With hybrid DFT (HSE06), we obtain for γ-Si3N4 in Fd-3m a computed bandgap energy of 4.8 eV. In the lab, it shows a band gap of 4.8 eV (c (cubic)).
With hybrid DFT (HSE06), we obtain for Ag4Hg2Si2SeSTe6 in P1 a computed bandgap energy of 0.6 eV.
With HLE17, we obtain for HfZr<sub>2</sub>Se<sub>6</sub> in P-31c, no. 163 (biaxial ε<sub>∥</sub> = -1%, (0001) plane) a computed bandgap energy of 0.7 eV.
With hybrid DFT (HSE06), we obtain for TaRu<sub>4</sub>Al<sub>3</sub> in P4/mmm, no. 123 a computed bandgap energy of 0.0 eV.
With rev-vdW-DF2, we obtain for MgPd<sub>5</sub>Al<sub>4</sub> in P4/mmm, no. 123 a computed bandgap energy of 0.0 eV.
Calculations on Sn<sub>5</sub>SSe<sub>3</sub>Te in I4mm, no. 107 (external pressure of 1 GPa) with GAM yield a computed bandgap energy of 0.5 eV.
With DFT (r2SCAN), we obtain for Ag<sub>9</sub>Cu in C2/m, no. 12 (+2% uniaxial deformation along [001]) a computed bandgap energy of 0.0 eV.
Calculations on Sn<sub>4</sub>Cd<sub>2</sub>S<sub>3</sub>Te<sub>3</sub> in P2/m, no. 10 with B3PW91 (remark: doubtful) yield a computed bandgap energy of 0.5 eV.
With HISS, we obtain for Mg<sub>3</sub>MnO<sub>4</sub> in Cmmm, no. 65 (remark: not the ground state) a computed bandgap energy of 4.7 eV.
Calculations on CS<sub>2</sub> in P4<sub>2</sub>/mnm, no. 136 with DFT-LDA yield a computed bandgap energy of 3.0 eV.
Calculations on Ba<sub>2</sub>ScTaO<sub>6</sub> in P4/mmm, no. 123 (-1% uniaxial deformation along [001]) with DFT-LDA yield a computed bandgap energy of 1.0 eV. When unstrained Ba2ScTaO6 (Fm-3m) is measured, the band gap is 4.66 eV (powder, diffuse reflectance).
With hybrid DFT (HSE06), we obtain for ZnSiO<sub>3</sub> ilmenite (+2.4% uniaxial deformation along [0001]) a computed bandgap energy of 5.6 eV.
Calculations on Mn<sub>2</sub>Ti<sub>3</sub>AlS<sub>8</sub> in R-3m, no. 166 with hybrid DFT (HSE06) (remark: doubtful) yield a computed bandgap energy of 1.4 eV.
With HSE12s, we obtain for Ag7Ga in Pmmm a computed bandgap energy of 0.0 eV.
Calculations on TaTi<sub>2</sub>Se<sub>6</sub> in C2/m, no. 12 (biaxial ε<sub>∥</sub> = -1.2%, (001) plane) with HSE06+D3(BJ) yield a computed bandgap energy of 0.0 eV.
With rev-vdW-DF2, we obtain for VWZn in P3m1, no. 156 a computed bandgap energy of 0.0 eV.
Calculations on MoF<sub>6</sub> in R-3, no. 148 (constrained to the ReF<sub>6</sub> lattice) with HSE06+D3(BJ) yield a computed bandgap energy of 6.2 eV.
Calculations on LuBiO<sub>4</sub> in I4<sub>1</sub>/amd, no. 141 with WC yield a computed bandgap energy of 0.9 eV.
Calculations on BaZnGeS<sub>4</sub> in P2<sub>1</sub>/m, no. 11 with hybrid DFT (HSE06) yield a computed bandgap energy of 3.1 eV.
Calculations on TeAsI in P2<sub>1</sub>/m, no. 11 (biaxial ε<sub>∥</sub> = +1.2%, (100) plane) with evGW@r2SCAN yield a computed bandgap energy of 1.4 eV.
With DFT (PBEsol), we obtain for Hf<sub>3</sub>PdCoNiAl<sub>3</sub> in P-6, no. 174 a computed bandgap energy of 0.0 eV.
With HISS, we obtain for Cu3Au-type Ni<sub>3</sub>In ([110]–[001] shear strain: +1.8%) a computed bandgap energy of 0.0 eV. When unstrained Ni3In (P63/mmc) is measured, the band gap is 0 eV (a metal, no gap).
Calculations on C3H9ClSn in P21/m (at 4 GPa) with HSE06+D3 yield a computed bandgap energy of 6.3 eV.
Calculations on Ti4CN in Cmmm with TM yield a computed bandgap energy of 0.0 eV.
Calculations on Ti2SnSe6 in P-31m (at 0.5 GPa) with TPSS yield a computed bandgap energy of 0.0 eV.
Calculations on ScGaBr<sub>6</sub> in Fm-3m, no. 225 with DFT (r2SCAN) yield a computed bandgap energy of 1.0 eV.
Calculations on ZrMoWO8 in Cm (+0.75% uniaxial strain along [010]) with evGW0@PBEsol yield a computed bandgap energy of 5.0 eV.
Calculations on TiW<sub>2</sub>Al<sub>5</sub> in P4/mmm, no. 123 with TPSS yield a computed bandgap energy of 0.0 eV.
With BEEF-vdW, we obtain for Hf<sub>3</sub>TiP<sub>4</sub> in P2/c, no. 13 a computed bandgap energy of 0.0 eV.
With hybrid DFT (HSE06), we obtain for Ga<sub>4</sub>AlBN<sub>6</sub> in P3m1, no. 156 a computed bandgap energy of 3.7 eV.
Calculations on YNbS<sub>4</sub> in I4<sub>1</sub>/a, no. 88 with GW (G0W0@r2SCAN) yield a computed bandgap energy of 1.9 eV.
With r2SCAN+D4, we obtain for Cs<sub>3</sub>SbBr<sub>6</sub> in Fm-3m, no. 225 a computed bandgap energy of 3.2 eV.